Computed values

Q: What does DFT-PBE give for Li14Mg2Si3 [R3m, No. 160]?
A: The cell volume per atom is 16.3 Å^3/atom.

Task: estimate the DFT-r2SCAN result for OZr3 [P-31m, No. 162].
Answer: cell volume per atom 18.1 Å^3/atom
Experimentally, OZr3 (R-3c) has a volume of 17.83 Å³/atom (diffraction).